Formula & Symmetry & Case & Functional & Remark & ω$_{max}$(Γ) [cm⁻¹] & experiment \\
\hline
InGaP$_2$ & No. 156 & (0001) biaxial strain, ε = -1.6% & GFN1-xTB (tight binding) & without LO-TO splitting & 349 & unstrained InGaP2 (alloy, F-43m): highest zone-centre phonon 372 cm⁻¹ (infrared transmission) \\
Ti$_2$Se$_3$S$_3$ & - & nanosheet, in the unit cell of Hf$_2$Se$_3$S$_3$ & DFT-PBE & without LO-TO splitting & 547 & - \\
SnPtS$_4$ & No. 164 & - & r2SCAN+rVV10 & without LO-TO splitting & 363 & - \\
h-boron nitride & - & -2.4% [11-20] uniaxial strain & rev-vdW-DF2 & without LO-TO splitting & 1411 & unstrained BN (hexagonal, AA' stacking, P63/mmc): highest zone-centre phonon 1367 cm⁻¹ (infrared spectroscopy) \\
NiCu$_2$Zn & No. 123 & +1.5% [001] uniaxial strain & DFT-PBE & without LO-TO splitting & 244 & - \\
4H-germanium & - & (0001) biaxial strain, ε = -1.2% & PET-OMat-S (machine-learned potential) & without LO-TO splitting & 285 & unstrained Ge (diamond, Fd-3m): highest zone-centre phonon 300.7 cm⁻¹ (single crystal, 298 K, Raman scattering) \\
In$_2$GaAlN$_4$ & No. 115 & - & DFT-PBEsol & without LO-TO splitting & 679 & - \\
YIn2GaAs4 & Pmm2 & - & MACE-MPA-0 (machine-learned potential) & without LO-TO splitting & 179 & - \\